Relaxed structures from a DFT study of Li on Hf's site in HfS2 (P-3m1)

They can include metastable forms and reference structures, such as a clean host or a free molecule. Learned potentials proposed many of the starting structures, and made any amorphous part.

A periodic cell (Hf17LiS36, charge -3), relaxed in HSE06:
54
Lattice="10.8913 0 0 5.4457 9.4321 0 0 0 11.7602" pbc="T T T"
Li 0.007 0.008 0.012
Hf 7.362 0.003 0.001
Hf 3.686 6.375 0.004
Hf 7.214 6.378 -0.001
Hf 10.895 6.285 0.081
S 3.655 2.109 1.431
S 7.25 2.108 1.438
S 5.452 5.219 1.435
S 9.061 5.228 1.415
S 12.727 5.226 1.419
S 10.893 8.404 1.419
S 10.897 2.172 1.454
S 7.331 8.351 1.452
S 14.466 8.354 1.454
S 1.816 1.048 4.45
S 9.076 1.049 4.449
S 5.448 7.34 4.448
S 12.711 7.339 4.449
S 5.448 1.053 4.451
S 3.633 4.191 4.453
S 7.261 4.189 4.451
S 10.893 4.189 4.452
S 9.074 7.339 4.451
Hf 0 0.002 5.879
Hf 3.632 0.004 5.88
Hf 7.263 0.002 5.88
Hf 1.816 3.141 5.883
Hf 5.447 3.144 5.89
Hf 9.076 3.142 5.882
Hf 3.635 6.289 5.877
Hf 7.259 6.286 5.878
Hf 10.893 6.289 5.871
S 3.632 2.096 7.313
S 7.262 2.095 7.313
S 10.892 2.095 7.312
S 5.446 5.24 7.311
S 9.077 5.241 7.306
S 12.708 5.24 7.306
S 7.262 8.383 7.306
S 10.892 8.383 7.307
S 14.522 8.384 7.309
S 5.452 1.027 10.337
S 1.877 1.08 10.305
S 9.017 1.082 10.305
S 3.622 4.204 10.343
S 7.283 4.203 10.344
S 10.893 4.21 10.323
S 5.448 7.26 10.305
S 9.098 7.326 10.326
S 12.691 7.327 10.331
Hf 5.455 3.141 11.68
Hf 3.539 0.003 11.757
Hf 1.771 3.058 11.756
Hf 9.13 3.053 11.759

A periodic cell (Hf17LiS36, charge -2, net moment 1 μB), relaxed in HSE06 with forces of up to 0.11 eV/Å left:
54
Lattice="10.8913 0 0 5.4457 9.4321 0 0 0 11.7602" pbc="T T T"
Hf 3.548 0.007 0.013
Hf 1.783 3.064 0.015
Hf 9.134 3.071 0.044
Hf 10.883 6.279 0.04
Hf 7.23 6.366 0.029
S 3.666 2.114 1.437
S 7.239 2.074 1.423
S 5.42 5.226 1.414
S 9.073 5.236 1.436
S 12.739 5.278 1.417
S 14.412 8.318 1.422
S 10.936 8.387 1.419
S 10.915 2.187 1.482
S 7.347 8.355 1.474
S 1.81 1.045 4.448
S 5.44 1.048 4.452
S 9.072 1.046 4.451
S 3.625 4.189 4.457
S 7.255 4.189 4.455
S 10.889 4.189 4.455
S 5.442 7.34 4.454
S 9.069 7.34 4.454
S 12.708 7.341 4.455
Hf 3.622 0.004 5.879
Hf 7.256 0.008 5.885
Hf 10.89 0.004 5.883
Hf 1.809 3.133 5.881
Hf 5.441 3.139 5.886
Hf 9.074 3.141 5.881
Hf 3.633 6.286 5.885
Hf 7.258 6.288 5.88
Hf 10.881 6.285 5.877
S 3.627 2.095 7.311
S 7.259 2.099 7.316
S 10.883 2.095 7.315
S 5.446 5.236 7.313
S 9.069 5.236 7.31
S 12.7 5.236 7.303
S 7.257 8.383 7.31
S 10.885 8.382 7.305
S 14.518 8.386 7.309
S 1.91 1.1 10.316
S 5.424 1.051 10.303
S 3.629 4.165 10.306
S 10.891 4.19 10.336
S 9.081 7.334 10.334
S 12.666 7.314 10.28
S 9.085 1.025 10.387
S 7.294 4.205 10.355
S 5.437 7.347 10.377
Hf 3.664 6.283 11.649
Hf 7.271 0.027 11.658
Hf 5.472 3.15 11.707
Li 0.164 0.075 11.757

A periodic cell (Hf17LiS36, charge +3), relaxed in HSE06 with forces of up to 0.15 eV/Å left:
54
Lattice="10.8913 0 0 5.4457 9.4321 0 0 0 11.7602" pbc="T T T"
Hf 10.909 6.416 0.01
Hf 3.91 0.149 0.081
Hf 7.394 0.168 0.053
Hf 5.477 3.317 0.172
Hf 9.016 3.353 0.253
Hf 12.81 3.391 0.518
S 7.086 8.959 1.103
S 5.509 5.515 1.436
S 14.486 8.434 1.445
S 8.983 5.593 1.451
S 10.949 8.481 1.532
S 7.278 2.192 1.605
S 12.746 5.568 1.607
S 3.814 2.189 1.663
S 10.888 2.777 2.277
S 10.887 3.82 4.107
S 9.085 0.845 4.391
S 1.799 0.856 4.398
S 5.445 0.894 4.421
S 7.244 4.047 4.398
S 3.629 4.056 4.419
S 5.43 7.185 4.432
S 9.059 7.206 4.381
S 12.728 7.198 4.402
Hf 1.861 2.93 5.838
Hf 9.013 2.925 5.819
Hf 5.44 3.004 5.835
Hf 7.257 6.128 5.843
Hf 10.882 6.287 5.809
Hf 9.047 9.289 5.823
Hf 12.721 9.296 5.831
Hf 3.622 6.131 5.877
Hf 5.439 9.267 5.893
S 10.879 1.991 7.243
S 9.162 5.041 7.158
S 12.604 5.05 7.179
S 3.63 1.927 7.276
S 7.259 1.933 7.279
S 5.448 5.087 7.289
S 7.264 8.221 7.292
S 10.886 8.226 7.272
S 14.505 8.235 7.303
S 5.384 7.252 10.154
S 12.682 7.489 10.335
S 9.151 7.55 10.335
S 5.483 1.279 10.38
S 7.323 4.274 10.428
S 9.032 1.368 10.472
S 3.535 4.155 10.547
S 11.018 4.129 10.664
S 1.516 0.908 11.267
Li 15.893 9.189 11.444
Hf 7.218 6.482 11.608
Hf 14.557 6.448 11.696

A periodic cell (Hf17LiS36, charge +3), relaxed in HSE06 with forces of up to 0.16 eV/Å left:
54
Lattice="10.8913 0 0 5.4457 9.4321 0 0 0 11.7602" pbc="T T T"
Hf 7.355 0.171 0.016
Hf 3.886 0.143 0.084
Hf 5.472 3.315 0.183
Hf 9.022 3.367 0.326
Hf 12.797 3.399 0.549
S 7.046 8.962 1.097
S 5.485 5.524 1.413
S 14.506 8.464 1.402
S 8.983 5.606 1.464
S 10.951 8.481 1.52
S 7.256 2.174 1.609
S 12.782 5.615 1.578
S 3.805 2.187 1.668
S 10.88 2.772 2.297
S 10.886 3.822 4.119
S 1.802 0.859 4.412
S 5.449 0.902 4.43
S 9.082 0.85 4.408
S 7.249 4.05 4.403
S 3.631 4.061 4.421
S 5.438 7.189 4.44
S 9.059 7.206 4.391
S 12.732 7.203 4.41
Hf 1.871 2.935 5.848
Hf 9.008 2.93 5.836
Hf 5.443 3.013 5.839
Hf 10.887 6.298 5.822
Hf 9.05 9.296 5.832
Hf 12.725 9.303 5.845
Hf 3.63 6.132 5.882
Hf 7.255 6.128 5.853
Hf 5.439 9.269 5.903
S 9.165 5.049 7.171
S 12.609 5.056 7.188
S 3.636 1.935 7.287
S 7.253 1.941 7.292
S 10.884 1.994 7.252
S 5.45 5.087 7.302
S 7.271 8.22 7.299
S 10.888 8.232 7.285
S 14.506 8.231 7.313
S 5.406 7.194 10.09
S 12.67 7.492 10.299
S 9.144 7.551 10.331
S 5.461 1.279 10.382
S 7.346 4.253 10.446
S 9.057 1.352 10.513
S 3.522 4.13 10.536
S 11.005 4.12 10.688
S 1.513 0.926 11.268
Li 15.939 9.129 11.307
Hf 14.557 6.415 11.609
Hf 7.215 6.464 11.593
Hf 10.914 6.421 11.757

A periodic cell (Hf17LiS36, charge +2, net moment 1 μB), relaxed in HSE06 with forces of up to 0.17 eV/Å left:
54
Lattice="10.8913 0 0 5.4457 9.4321 0 0 0 11.7602" pbc="T T T"
Hf 7.372 0.156 0.012
Hf 10.912 6.409 0.009
Hf 3.906 0.131 0.071
Hf 5.476 3.32 0.174
Hf 9.022 3.363 0.296
Hf 12.799 3.393 0.525
S 7.077 8.957 1.097
S 5.503 5.501 1.423
S 14.501 8.446 1.414
S 8.982 5.589 1.462
S 10.959 8.48 1.518
S 3.806 2.18 1.647
S 7.268 2.172 1.589
S 12.778 5.586 1.587
S 10.883 2.744 2.257
S 10.881 3.803 4.076
S 9.079 0.846 4.412
S 1.801 0.854 4.415
S 5.44 0.911 4.439
S 3.628 4.069 4.425
S 7.234 4.06 4.412
S 5.434 7.192 4.443
S 9.05 7.217 4.4
S 12.722 7.204 4.415
Hf 1.859 2.938 5.829
Hf 9.007 2.935 5.816
Hf 5.434 3.012 5.843
Hf 10.88 6.318 5.834
Hf 9.045 9.305 5.841
Hf 12.719 9.306 5.844
Hf 3.628 6.146 5.891
Hf 7.247 6.141 5.869
Hf 5.437 9.26 5.917
S 9.163 5.047 7.169
S 12.602 5.053 7.183
S 3.614 1.946 7.296
S 7.26 1.949 7.292
S 10.88 1.998 7.251
S 5.443 5.088 7.315
S 7.275 8.229 7.317
S 10.883 8.235 7.296
S 14.495 8.24 7.322
S 5.405 7.24 10.13
S 9.155 7.539 10.328
S 12.676 7.476 10.305
S 5.473 1.276 10.369
S 7.346 4.261 10.425
S 9.059 1.354 10.492
S 3.525 4.138 10.525
S 11.011 4.123 10.658
S 1.526 0.906 11.261
Li 15.923 9.163 11.38
Hf 14.567 6.426 11.634
Hf 7.219 6.468 11.59

A periodic cell (Hf17LiS36, charge +1), relaxed in DD-RSH-CAM with forces of up to 0.10 eV/Å left:
54
Lattice="10.8913 0 0 5.4457 9.4321 0 0 0 11.7602" pbc="T T T"
Hf 3.921 0.135 0.087
Hf 7.417 0.149 0.05
Hf 5.476 3.324 0.144
Hf 10.915 6.402 0.055
Hf 9.019 3.322 0.197
Hf 12.817 3.387 0.483
S 7.12 8.959 1.128
S 8.989 5.551 1.449
S 5.532 5.491 1.455
S 10.963 8.485 1.54
S 14.496 8.453 1.459
S 3.824 2.205 1.645
S 7.283 2.2 1.576
S 12.75 5.519 1.623
S 10.882 2.68 2.218
S 10.876 3.766 4.029
S 1.797 0.838 4.402
S 9.072 0.829 4.397
S 5.435 0.909 4.428
S 3.628 4.07 4.412
S 7.228 4.06 4.396
S 9.051 7.206 4.409
S 12.713 7.196 4.421
S 5.431 7.191 4.452
Hf 1.845 2.937 5.79
Hf 9.011 2.935 5.776
Hf 5.433 3.01 5.83
Hf 10.881 6.326 5.85
Hf 9.042 9.312 5.833
Hf 12.718 9.315 5.837
Hf 3.619 6.138 5.889
Hf 7.239 6.13 5.869
Hf 5.426 9.266 5.915
S 10.877 2.011 7.226
S 9.161 5.03 7.155
S 12.599 5.035 7.173
S 3.603 1.956 7.272
S 7.266 1.959 7.267
S 5.437 5.078 7.308
S 7.269 8.226 7.306
S 10.879 8.241 7.3
S 14.488 8.236 7.316
S 5.391 7.264 10.182
S 5.487 1.274 10.376
S 9.029 1.365 10.441
S 7.324 4.308 10.408
S 9.177 7.54 10.351
S 12.695 7.471 10.356
S 3.544 4.185 10.529
S 11.035 4.148 10.633
S 1.527 0.893 11.279
Li 15.865 9.212 11.46
Hf 7.21 6.49 11.604
Hf 14.565 6.482 11.757

A periodic cell (Hf17LiS36, net moment 1 μB), relaxed in DD-RSH-CAM with forces of up to 0.10 eV/Å left:
54
Lattice="10.8913 0 0 5.4457 9.4321 0 0 0 11.7602" pbc="T T T"
Hf 3.635 0.004 0.058
Hf 7.295 6.322 0.233
Li 0.358 0.335 0.272
S 14.937 8.307 0.909
S 7.312 1.993 1.313
S 11.073 8.407 1.332
S 3.646 2.138 1.414
S 10.862 2.322 1.43
S 12.632 5.251 1.45
S 5.381 5.158 1.453
S 9.107 5.227 1.458
S 7.468 8.389 1.579
S 1.836 1.063 4.423
S 5.46 1.073 4.426
S 9.093 1.058 4.406
S 3.655 4.206 4.421
S 7.27 4.208 4.424
S 10.91 4.207 4.415
S 5.465 7.355 4.415
S 9.083 7.359 4.425
S 12.731 7.358 4.404
Hf 0.013 0.018 5.849
Hf 7.277 0.018 5.847
Hf 9.092 3.156 5.842
Hf 3.649 6.307 5.847
Hf 10.914 6.307 5.844
Hf 3.651 0.019 5.862
Hf 1.832 3.16 5.851
Hf 5.464 3.162 5.866
Hf 7.273 6.305 5.86
S 3.64 2.115 7.297
S 7.283 2.109 7.286
S 10.908 2.114 7.282
S 5.454 5.263 7.298
S 9.099 5.256 7.274
S 12.725 5.263 7.278
S 7.274 8.404 7.294
S 10.916 8.398 7.285
S 14.537 8.4 7.284
S 5.42 1.056 10.231
S 9.041 1.174 10.153
S 3.66 4.133 10.236
S 12.682 7.231 10.223
S 1.916 1.051 10.339
S 10.913 4.218 10.253
S 7.212 4.355 10.358
S 8.958 7.336 10.37
S 5.137 7.763 10.921
Hf 7.307 0.026 11.444
Hf 9.089 3.108 11.616
Hf 1.767 3.059 11.708
Hf 5.503 3.115 11.725
Hf 3.494 6.027 11.737
Hf 10.864 6.311 11.709

A periodic cell (Hf17LiS36, charge -1), relaxed in DD-RSH-CAM:
54
Lattice="10.8913 0 0 5.4457 9.4321 0 0 0 11.7602" pbc="T T T"
Hf 10.848 6.337 0.015
Hf 3.708 6.417 0.01
Hf 7.246 6.357 0.075
Hf 9.053 9.424 0.291
S 11.223 1.752 0.855
S 7.407 2.127 1.364
S 9.132 5.094 1.354
S 3.691 2.23 1.496
S 5.454 5.227 1.457
S 12.692 5.314 1.484
S 14.397 8.348 1.458
S 10.937 8.397 1.501
S 7.314 8.278 1.564
S 1.814 1.052 4.444
S 5.449 1.054 4.447
S 9.085 1.054 4.435
S 3.633 4.193 4.449
S 10.894 4.185 4.444
S 5.451 7.34 4.448
S 12.712 7.338 4.447
S 7.266 4.194 4.454
S 9.078 7.337 4.456
Hf 3.633 0.005 5.876
Hf 7.272 0.003 5.873
Hf 10.889 0.002 5.878
Hf 1.821 3.146 5.881
Hf 5.448 3.149 5.883
Hf 9.077 3.139 5.884
Hf 3.637 6.293 5.878
Hf 7.258 6.292 5.885
Hf 10.9 6.289 5.877
S 3.631 2.096 7.322
S 7.261 2.095 7.309
S 10.9 2.095 7.317
S 5.446 5.241 7.313
S 9.081 5.239 7.31
S 12.713 5.239 7.311
S 7.262 8.395 7.317
S 10.899 8.39 7.304
S 14.525 8.386 7.31
S 8.955 1.033 10.186
S 3.733 4.204 10.27
S 7.26 4.228 10.262
S 10.976 4.309 10.265
S 5.482 7.175 10.296
S 12.7 7.321 10.318
S 5.308 1.025 10.403
S 9.054 7.474 10.406
S 1.396 1.151 10.87
Hf 9.069 3.106 11.473
Hf 7.33 0.017 11.685
Hf 12.867 3.436 11.734
Li 5.223 9.018 11.749
Hf 5.507 3.132 11.759

A periodic cell (Hf17LiS36, charge -2, net moment 1 μB), relaxed in DD-RSH-CAM:
54
Lattice="10.8913 0 0 5.4457 9.4321 0 0 0 11.7602" pbc="T T T"
Li 0.006 0.005 0.008
Hf 1.793 3.086 0.001
Hf 9.132 3.065 0.016
Hf 10.877 6.279 0.04
Hf 12.777 9.42 0.012
S 3.658 2.108 1.439
S 5.444 5.234 1.442
S 9.067 5.242 1.42
S 12.704 5.231 1.436
S 7.329 8.361 1.441
S 10.876 8.383 1.432
S 7.258 2.094 1.452
S 10.913 2.16 1.45
S 14.44 8.331 1.466
S 1.813 1.048 4.444
S 9.081 1.047 4.442
S 3.629 4.194 4.449
S 7.266 4.193 4.449
S 10.893 4.191 4.447
S 5.446 7.341 4.441
S 9.076 7.336 4.448
S 12.709 7.336 4.446
S 5.448 1.047 4.452
Hf 0 0 5.88
Hf 3.625 0.001 5.88
Hf 1.813 3.14 5.881
Hf 5.446 3.146 5.884
Hf 9.081 3.139 5.88
Hf 3.635 6.293 5.878
Hf 7.257 6.292 5.879
Hf 10.894 6.287 5.876
Hf 12.716 9.431 5.879
S 3.632 2.097 7.313
S 7.263 2.096 7.313
S 10.893 2.092 7.318
S 5.445 5.241 7.314
S 9.074 5.239 7.309
S 12.712 5.239 7.311
S 7.258 8.385 7.316
S 10.893 8.386 7.309
S 14.526 8.384 7.317
S 5.469 1.048 10.328
S 1.905 1.101 10.294
S 9.017 1.071 10.319
S 3.641 4.202 10.324
S 7.279 4.19 10.339
S 10.902 4.199 10.316
S 5.432 7.271 10.31
S 9.089 7.339 10.307
S 12.687 7.324 10.32
Hf 3.569 0.011 11.748
Hf 5.469 3.154 11.72
Hf 7.216 6.368 11.742
Hf 14.552 6.347 11.759

A periodic cell (Hf17LiS36, charge -3), relaxed in DD-RSH-CAM:
54
Lattice="10.8913 0 0 5.4457 9.4321 0 0 0 11.7602" pbc="T T T"
Li 0.007 0.008 0.014
Hf 3.682 6.368 0.003
Hf 7.219 6.374 0.001
Hf 8.989 9.429 -0.001
Hf 12.803 9.424 0.001
Hf 10.898 6.289 0.083
S 3.654 2.107 1.429
S 7.244 2.107 1.426
S 10.9 2.176 1.45
S 5.451 5.223 1.437
S 9.067 5.232 1.418
S 12.725 5.228 1.423
S 10.894 8.401 1.426
S 7.332 8.349 1.452
S 14.466 8.348 1.452
S 10.892 4.188 4.444
S 5.447 7.336 4.448
S 9.077 7.337 4.442
S 12.708 7.338 4.444
S 5.446 1.049 4.455
S 9.08 1.05 4.451
S 1.815 1.052 4.45
S 3.632 4.192 4.451
S 7.262 4.193 4.452
Hf 5.446 3.146 5.892
Hf 9.079 3.146 5.882
Hf 12.704 3.147 5.882
Hf 3.63 6.289 5.877
Hf 7.265 6.292 5.878
Hf 10.892 6.286 5.867
Hf 5.448 9.431 5.881
Hf 9.072 9.428 5.88
Hf 12.712 9.43 5.88
S 3.627 2.092 7.312
S 7.266 2.094 7.313
S 10.892 2.094 7.312
S 5.448 5.249 7.311
S 9.078 5.242 7.31
S 12.705 5.243 7.31
S 7.26 8.383 7.314
S 10.892 8.38 7.306
S 14.525 8.382 7.311
S 5.452 1.031 10.34
S 1.881 1.082 10.312
S 9.012 1.082 10.312
S 3.616 4.207 10.334
S 7.28 4.202 10.342
S 10.897 4.216 10.323
S 5.447 7.255 10.31
S 9.1 7.322 10.325
S 12.692 7.32 10.326
Hf 5.446 3.149 11.675
Hf 1.775 3.065 11.755
Hf 9.132 3.061 11.757

A periodic cell (Hf17LiS36, charge -2, net moment 1 μB), relaxed in DD-RSH-CAM:
54
Lattice="10.8913 0 0 5.4457 9.4321 0 0 0 11.7602" pbc="T T T"
Hf 3.546 0.005 0.02
Hf 1.781 3.063 0.021
Hf 9.13 3.067 0.046
Hf 10.882 6.276 0.045
Hf 7.225 6.364 0.035
S 3.665 2.114 1.446
S 7.23 2.073 1.423
S 5.412 5.225 1.419
S 9.068 5.232 1.445
S 12.742 5.28 1.422
S 14.42 8.323 1.422
S 10.94 8.387 1.423
S 10.916 2.177 1.486
S 7.341 8.36 1.481
S 1.81 1.048 4.45
S 5.445 1.049 4.45
S 9.073 1.047 4.447
S 3.628 4.195 4.448
S 7.256 4.191 4.446
S 10.889 4.191 4.445
S 5.442 7.336 4.446
S 9.072 7.335 4.445
S 12.707 7.338 4.443
Hf 7.259 -0.001 5.885
Hf 5.441 3.145 5.886
Hf 9.075 3.144 5.879
Hf 12.703 3.144 5.881
Hf 7.259 6.289 5.88
Hf 10.886 6.286 5.875
Hf 14.521 6.289 5.885
Hf 9.071 9.431 5.88
Hf 16.334 9.431 5.885
S 3.626 2.094 7.314
S 7.26 2.096 7.318
S 10.887 2.096 7.317
S 5.443 5.243 7.319
S 9.074 5.24 7.314
S 12.702 5.242 7.314
S 7.258 8.382 7.318
S 10.888 8.38 7.313
S 14.519 8.383 7.321
S 1.911 1.101 10.314
S 5.424 1.053 10.294
S 3.626 4.169 10.294
S 7.293 4.204 10.35
S 10.888 4.184 10.336
S 9.075 7.332 10.334
S 12.656 7.305 10.267
S 9.098 1.015 10.393
S 5.436 7.359 10.379
Hf 7.266 0.022 11.647
Hf 3.659 6.282 11.64
Li 0.183 0.086 11.749
Hf 5.468 3.155 11.705

A periodic cell (Hf17LiS36, charge +3), relaxed in DD-RSH-CAM with forces of up to 0.16 eV/Å left:
54
Lattice="10.8913 0 0 5.4457 9.4321 0 0 0 11.7602" pbc="T T T"
Hf 10.909 6.415 0.008
Hf 3.906 0.149 0.081
Hf 7.394 0.167 0.051
Hf 5.479 3.319 0.176
Hf 9.019 3.354 0.259
Hf 12.81 3.389 0.527
S 7.076 8.962 1.101
S 5.511 5.521 1.438
S 14.49 8.434 1.445
S 8.982 5.597 1.454
S 10.948 8.481 1.533
S 7.279 2.188 1.609
S 12.746 5.573 1.612
S 3.818 2.185 1.67
S 10.887 2.776 2.284
S 10.887 3.821 4.108
S 9.087 0.844 4.386
S 1.797 0.855 4.394
S 5.445 0.894 4.416
S 7.244 4.047 4.395
S 3.628 4.057 4.416
S 5.43 7.185 4.43
S 9.058 7.205 4.376
S 12.73 7.197 4.397
Hf 1.861 2.93 5.837
Hf 9.014 2.924 5.818
Hf 5.441 3.003 5.835
Hf 7.257 6.129 5.843
Hf 10.882 6.287 5.806
Hf 9.047 9.289 5.822
Hf 12.722 9.295 5.828
Hf 3.623 6.131 5.878
Hf 5.439 9.267 5.894
S 10.879 1.992 7.247
S 9.164 5.04 7.16
S 12.603 5.05 7.182
S 3.63 1.926 7.278
S 7.259 1.932 7.28
S 5.45 5.086 7.292
S 7.266 8.222 7.295
S 10.886 8.225 7.272
S 14.504 8.236 7.308
S 5.383 7.255 10.146
S 12.683 7.49 10.33
S 9.153 7.553 10.329
S 5.482 1.282 10.38
S 7.327 4.271 10.429
S 9.035 1.37 10.468
S 3.533 4.151 10.55
S 11.023 4.125 10.666
S 1.506 0.907 11.271
Li 15.888 9.185 11.436
Hf 7.22 6.485 11.604
Hf 14.557 6.447 11.692

A periodic cell (Hf17LiS36, charge +3), relaxed in DD-RSH-CAM with forces of up to 0.17 eV/Å left:
54
Lattice="10.8913 0 0 5.4457 9.4321 0 0 0 11.7602" pbc="T T T"
Hf 7.356 0.172 0.015
Hf 3.881 0.144 0.084
Hf 5.473 3.318 0.186
Hf 9.024 3.366 0.328
Hf 12.797 3.399 0.556
S 7.04 8.963 1.1
S 5.486 5.53 1.413
S 14.512 8.469 1.403
S 8.982 5.608 1.465
S 10.95 8.483 1.522
S 7.257 2.174 1.612
S 12.782 5.62 1.58
S 3.808 2.187 1.673
S 10.879 2.771 2.306
S 10.885 3.823 4.122
S 9.083 0.85 4.404
S 1.8 0.859 4.408
S 5.449 0.901 4.425
S 7.25 4.048 4.4
S 3.63 4.06 4.418
S 5.437 7.188 4.436
S 9.059 7.204 4.385
S 12.733 7.2 4.405
Hf 9.008 2.929 5.839
Hf 5.443 3.012 5.837
Hf 10.887 6.295 5.819
Hf 9.05 9.294 5.829
Hf 12.726 9.301 5.843
Hf 1.87 2.934 5.851
Hf 3.63 6.131 5.882
Hf 7.255 6.127 5.852
Hf 5.44 9.268 5.903
S 9.165 5.048 7.175
S 12.609 5.056 7.192
S 3.637 1.932 7.288
S 7.252 1.939 7.295
S 10.884 1.992 7.257
S 5.45 5.087 7.304
S 7.272 8.219 7.302
S 10.887 8.231 7.285
S 14.506 8.23 7.316
S 5.407 7.195 10.081
S 12.669 7.494 10.295
S 9.145 7.555 10.325
S 5.459 1.282 10.382
S 7.349 4.254 10.446
S 9.06 1.352 10.51
S 3.52 4.128 10.536
S 11.008 4.119 10.688
S 1.504 0.928 11.275
Li 15.94 9.126 11.302
Hf 14.557 6.416 11.605
Hf 7.215 6.467 11.589
Hf 10.913 6.422 11.755

A periodic cell (Hf17LiS36, charge +2, net moment 1 μB), relaxed in DD-RSH-CAM with forces of up to 0.17 eV/Å left:
54
Lattice="10.8913 0 0 5.4457 9.4321 0 0 0 11.7602" pbc="T T T"
Hf 7.37 0.157 0.005
Hf 10.913 6.411 0.007
Hf 3.9 0.132 0.071
Hf 5.478 3.319 0.177
Hf 9.025 3.364 0.307
Hf 12.799 3.394 0.538
S 7.066 8.958 1.094
S 5.501 5.505 1.419
S 14.508 8.451 1.409
S 8.98 5.593 1.463
S 10.958 8.483 1.517
S 7.268 2.167 1.593
S 12.782 5.598 1.587
S 3.808 2.177 1.653
S 10.883 2.742 2.267
S 10.882 3.804 4.077
S 9.081 0.846 4.41
S 1.8 0.854 4.413
S 5.439 0.911 4.436
S 3.628 4.069 4.423
S 7.234 4.06 4.41
S 5.435 7.192 4.444
S 9.049 7.215 4.397
S 12.723 7.203 4.412
Hf 1.859 2.938 5.83
Hf 9.007 2.936 5.816
Hf 5.434 3.013 5.844
Hf 10.88 6.319 5.833
Hf 9.045 9.304 5.84
Hf 12.72 9.306 5.844
Hf 3.629 6.145 5.894
Hf 7.247 6.141 5.871
Hf 5.438 9.26 5.921
S 9.164 5.047 7.172
S 12.601 5.054 7.186
S 3.615 1.944 7.298
S 7.26 1.948 7.294
S 10.88 2 7.254
S 5.444 5.087 7.32
S 7.276 8.229 7.321
S 10.882 8.235 7.297
S 14.494 8.24 7.325
S 5.407 7.239 10.116
S 9.155 7.541 10.324
S 12.674 7.477 10.298
S 5.469 1.278 10.368
S 7.351 4.255 10.428
S 9.066 1.351 10.493
S 3.523 4.133 10.527
S 11.013 4.119 10.665
S 1.515 0.908 11.269
Li 15.927 9.155 11.364
Hf 14.569 6.423 11.62
Hf 7.219 6.468 11.582

A periodic cell (Hf17LiS36, charge -1), relaxed in HSE06:
54
Lattice="10.8913 0 0 5.4457 9.4321 0 0 0 11.7602" pbc="T T T"
Li 0.467 0.004 0.009
Hf 3.485 0.003 0.005
Hf 6.929 0.004 0.001
Hf 10.867 6.235 0.001
Hf 12.665 3.102 0.071
Hf 9.114 3.139 0.283
S 14.639 8.826 0.876
S 3.65 2.111 1.448
S 5.339 5.338 1.353
S 12.788 5.358 1.363
S 7.126 2.093 1.485
S 9.046 5.272 1.492
S 7.37 8.291 1.463
S 10.837 8.322 1.489
S 10.967 2.205 1.568
S 5.443 1.05 4.447
S 9.074 1.048 4.442
S 1.808 1.052 4.449
S 3.624 4.197 4.449
S 7.257 4.195 4.445
S 5.437 7.342 4.438
S 12.707 7.341 4.443
S 10.891 4.198 4.454
S 9.073 7.338 4.451
Hf 3.622 0.003 5.878
Hf 7.257 0.003 5.88
Hf 10.89 0 5.88
Hf 5.439 3.145 5.878
Hf 9.073 3.147 5.875
Hf 12.704 3.143 5.883
Hf 3.63 6.29 5.884
Hf 7.255 6.295 5.877
Hf 10.884 6.293 5.883
S 3.628 2.097 7.31
S 7.26 2.097 7.317
S 10.881 2.094 7.319
S 5.444 5.239 7.308
S 9.067 5.241 7.31
S 12.703 5.245 7.314
S 7.255 8.386 7.311
S 10.887 8.39 7.31
S 14.516 8.389 7.317
S 5.506 7.243 10.191
S 1.913 1.146 10.306
S 5.383 1.112 10.271
S 3.602 4.176 10.26
S 9.081 7.34 10.304
S 12.56 7.359 10.258
S 7.361 4.088 10.405
S 10.801 4.1 10.392
S 9.203 0.617 10.884
Hf 3.654 6.314 11.474
Hf 5.432 3.208 11.749
Hf 7.206 6.347 11.678

A periodic cell (Hf17LiS36, charge -1), relaxed in DD-RSH-CAM:
54
Lattice="10.8913 0 0 5.4457 9.4321 0 0 0 11.7602" pbc="T T T"
Li 0.469 0.004 0.009
Hf 3.485 0.002 0.005
Hf 6.933 0.004 0.001
Hf 10.865 6.235 0.002
Hf 12.665 3.102 0.071
Hf 9.114 3.136 0.287
S 14.644 8.828 0.874
S 5.337 5.339 1.353
S 12.79 5.359 1.365
S 3.65 2.111 1.452
S 7.125 2.093 1.489
S 9.045 5.273 1.496
S 7.367 8.291 1.465
S 10.838 8.322 1.492
S 10.969 2.203 1.574
S 5.443 1.05 4.444
S 9.074 1.047 4.439
S 1.808 1.052 4.446
S 3.624 4.197 4.445
S 7.256 4.195 4.442
S 5.437 7.342 4.434
S 9.073 7.338 4.447
S 12.707 7.341 4.439
S 10.89 4.198 4.452
Hf 3.621 0.003 5.879
Hf 7.257 0.003 5.88
Hf 10.889 0 5.88
Hf 5.439 3.145 5.879
Hf 9.073 3.146 5.875
Hf 12.704 3.143 5.884
Hf 3.631 6.29 5.884
Hf 7.254 6.295 5.877
Hf 10.884 6.294 5.883
S 3.628 2.097 7.314
S 7.259 2.097 7.321
S 10.881 2.094 7.323
S 5.444 5.239 7.311
S 9.066 5.241 7.313
S 12.703 5.245 7.317
S 7.255 8.386 7.315
S 10.887 8.391 7.314
S 14.516 8.389 7.32
S 5.507 7.245 10.185
S 1.91 1.145 10.304
S 5.384 1.111 10.268
S 3.601 4.176 10.256
S 9.081 7.341 10.3
S 12.558 7.359 10.253
S 7.363 4.086 10.403
S 10.8 4.098 10.39
S 9.209 0.615 10.885
Hf 3.653 6.316 11.469
Hf 5.431 3.208 11.748
Hf 7.205 6.347 11.677
